Calculated properties

## Fe$_5$CoGa$_2$ (Pbam, No. 55), [100] axis strained uniaxially by -0.5%
GGA-PBEsol results
first-shell Fe bond distance (max.): 2.577 Å
average transverse strain: 0.184 %

## NiAl (Pmmn)
r²SCAN results
average volume per atom: 11.9 Å^3/atom
expt.: NiAl (Pm-3m): volume 11.96 Å³/atom (diffraction)

## BaCaCuZn4Ge3 (No. 115), +3% isotropic strain within the (001) plane
r²SCAN+SOC results
calculated E$_g$: 0.00 eV

## NaPdSb (P6$_3$/mmc, No. 194)
RPA@r²SCAN results
formation energy: -0.43 eV atom⁻¹

## Ga$_7$As$_3$Sb$_4$ (R3, No. 146)
r²SCAN results
a-axis lattice constant: 11.10 Å
c: 10.28 Å
crystallographic density D$_x$: 5.450 g/cc
mean nearest-neighbour distance: 2.526 Å

## Pd$_5$AuBi$_4$ (Immm, No. 71)
r²SCAN results
near-Fermi-level density of states (DOS, window half-width ≈ 0.2 eV): 0.475 states/eV per atom

## HfPtS$_3$Te (P3m1, No. 156)
r²SCAN+rVV10 results
crystallographic density D$_x$: 7.155 g/cc
mean nearest-neighbour distance: 2.530 Å
a-axis lattice constant: 3.697 Å
c: 11.71 Å
average distance from the Pt site to its 3 nearest neighbors: 2.462 Å

## Ti2ZrSnS8 (P2/m), on the lattice of Hf2ZrSnS8
GW (G₀W₀@r²SCAN) results
calculated E$_g$ (direct): 1.297 eV

## RuBi$_2$O$_6$ (C2/m, No. 12)
r²SCAN results
formation energy: -1.20 eV atom⁻¹

## Mg2Pb2S2TeSe (Pm)
LDA results
formation energy: -0.78 eV atom⁻¹

## V$_{11}$Mn (Immm, No. 71)
GGA-PBEsol results
average volume per atom: 12.7 Å^3/atom

## Hf$_6$VSb$_2$ (P$\bar{6}$2m, No. 189)
BLYP results
calculated E$_g$: 0.00 eV

## Mg$_3$Cd$_2$ZnTe$_6$ (P$\bar{4}$m2, No. 115)
GLLB-SC results
m$_e$*: 0.16 m0

## CaZrN2O8 (P-3)
GGA-PBEsol results
stiffness matrix element C33: 112.2 GPa
stiffness matrix element C44: 36.46 GPa
polycrystalline longitudinal elastic wave velocity v$_l$: 5.163 km s⁻¹

## Cu3NiSe2S2 (Cmm2)
HSE results
near-Fermi-level density of states (DOS, window half-width ≈ 0.2 eV): 0.237 states/eV per atom

## VPd6In (P4/mmm), at 2.5 GPa
HSE results
magnetic moment: 0.13 μ_B/atom

## Cu$_3$VSSe$_3$ (R3m, No. 160)
GGA-PBEsol results
stiffness matrix element C13: 29.47 GPa
stiffness matrix element C33: 68.65 GPa
stiffness matrix element C44: 28.73 GPa
ν$_H$: 0.259
polycrystalline longitudinal elastic wave velocity v$_l$: 3.844 km s⁻¹
transverse acoustic velocity v$_T$ in polycrystalline form: 2.193 km s⁻¹

## NiAs-type BaO (P6$_3$/mmc, No. 194), -2.4% biaxial (11$\bar{2}$0) strain at constant perpendicular cell length
TASK results
onset energy of strong light absorption (abs. coeff. 10/μm): 5.263 eV
reflectance R at λ = 589 nm: 10.47 %
refractive index at a wavelength of 589 nm: 1.957
optical extinction coefficient at a wavelength of 589 nm: 0.000
refractive index at a wavelength of 193 nm: 2.368
optical extinction coefficient at a wavelength of 193 nm: 0.606
expt.: unstrained BaO (Fm-3m): refractive index 1.98 (at 589 nm, made by fusion)

## C$_6$H$_3$F$_3$ (C2/c, No. 15), P = 3 GPa
rVV10 results
m$_e$*: 2.66 m0

## Hf$_7$AlN$_2$ (Fm$\bar{3}$m, No. 225), in the unit cell of Ti$_7$AlN$_2$
r²SCAN results
mean nearest-neighbour distance: 2.240 Å
average distance from the Hf site to its first coordination shell: 2.497 Å

## In$_2$O$_3$ (C2/m, No. 12), biaxially strained by -3% in the (001) plane
MACE-MPA-0 (machine-learned potential) results
average volume per atom: 12.3 Å^3/atom
expt.: unstrained In2O3 (R-3c): volume 12.61 Å³/atom (diffraction)

## MgHg2S3 (Cm), Cm order
SCAN+rVV10 results
m$_e$*: 0.10 m0

## SrTlO$_6$I (P312, No. 149)
r²SCAN results
average volume per atom: 15.3 Å^3/atom

## SbNi2GaO6 (R3)
GGA-PBEsol results
remark: doubtful: the gap is so narrow that the bands may be inverted
m$_e$*: 0.28 m0

## BaTiPb2O6 (F-43m)
GGA-PBEsol results
calculated E$_g$ (direct): 1.710 eV

## Ga$_2$Al$_2$NP$_3$ (P3m1, No. 156)
GFN1-xTB (tight binding) results
stiffness matrix element C44: 28.60 GPa
ν$_H$: 0.294
calculated Vickers hardness (empirical relation): 5.288 GPa
polycrystalline longitudinal elastic wave velocity v$_l$: 6.159 km s⁻¹
transverse acoustic velocity v$_T$ in polycrystalline form: 3.329 km s⁻¹
elastic Debye temperature θ$_D$: 409.4 K

## CsRbPdGe$_2$ (P$\bar{6}$m2, No. 187)
r²SCAN results
harmonic mean of the directional hole effective masses: 0.553 m0
G$_H$: 7.22 GPa
polycrystalline Young's modulus (Hill): 19.08 GPa
ν$_H$: 0.322

## Co6Cu2FeNi (Amm2)
PET-OMat-S (machine-learned potential) results
average volume per atom: 11.1 Å^3/atom

## Sn$_3$Ge$_{12}$Pb (P3m1, No. 156), [11$\bar{2}$0] axis strained uniaxially by +0.5%
GGA-PBEsol results
average volume per atom: 26.1 Å^3/atom

## Ti3NbCu2 (P4/mmm), -1.2% biaxial strain in the (100) plane
OFR2 results
near-Fermi-level density of states (DOS, window half-width ≈ 0.2 eV): 1.443 states/eV per atom

## NpBr$_4$ (I4$_1$/amd, No. 141), +2.25% biaxial (100) strain at constant perpendicular cell length
optB86b-vdW+U+SOC results
maximum spin magnetic moment on a single atom: 2.286 μ_B
largest single-atom μ$_{orb}$ (magnitude): 0.083 μ_B

## Au$_2$CoSn (F$\bar{4}$3m, No. 216)
rev-vdW-DF2 results
near-Fermi-level density of states (DOS, window half-width ≈ 0.2 eV): 0.878 states/eV per atom
average v$_F$: 3.361 10⁵ m/s
spin polarization near E$_F$: -58.82 %
maximum spin magnetic moment on a single atom: 1.297 μ_B